tetragonal WO3 in P4/nmm / DFT-PBE / computed minimum vertical band gap: 0.609 eV; vs experimental value: WO3 (P21/c): smallest direct gap = 3.5 eV (direct optical gap, photoelectrochemical)
In2SeS in P3m1 / r2SCAN+D4 / computed minimum vertical band gap: 0.940 eV
Ga2AlPAs2 in Imm2, -1% (001) biaxial strain / RPBE / computed minimum vertical band gap: 1.018 eV
SnPtS4 in P2/m, -1.5% (001) biaxial strain / GW (G₀W₀@PBE) / computed minimum vertical band gap: 1.735 eV
GaS, sheet / HSE03 / computed minimum vertical band gap: 3.314 eV
ordered In0.5Ga0.5As in P3m1, ε_biax = +1.6% in the (0001) plane, all other strains zero / PBE0 / computed minimum vertical band gap: 0.473 eV; vs experimental value: unstrained In0.5Ga0.5As (alloy, F-43m): band gap = 0.75 eV
AlBN2 in Imm2, uniaxial strain ∥ [010]: +1.6%, transverse dimensions constant / r2SCAN+D3(BJ)-ATM / computed minimum vertical band gap: 3.320 eV
Na3Cl2I in P-6m2 / optB88-vdW / computed minimum vertical band gap: 2.587 eV
AgLiTaNbO6 in R3, fixed NaLiTaNbO6 cell / HSE06@PBE / computed minimum vertical band gap: 3.990 eV
cubic SnTiO3 in Pm-3m / WC / computed minimum vertical band gap: 0.978 eV
YSc3InN5 in R3m / DFT-PBEsol / computed minimum vertical band gap: 1.249 eV
LaNbO4 in P-4m2 / DFT-r2SCAN / computed minimum vertical band gap: 2.417 eV; vs experimental value: LaNbO4 (C2/c): optical gap = 4.35 eV (from a fit that allows for excitons, at an unstated temperature, by diffuse reflectance, on a powder)
ordered Si0.625Ge0.375 in P-43m / B3LYP / computed minimum vertical band gap: 1.711 eV
rhombohedral KNbO3, uniaxial strain ∥ [0001]: +2% / LDA (VWN) / computed minimum vertical band gap: 3.394 eV
Sr2ZrPbO6 in Pmm2 / DFT-PBE / computed minimum vertical band gap: 1.504 eV
ScGaN2 in R-3m / GW (G₀W₀@PBE) / computed minimum vertical band gap: 3.943 eV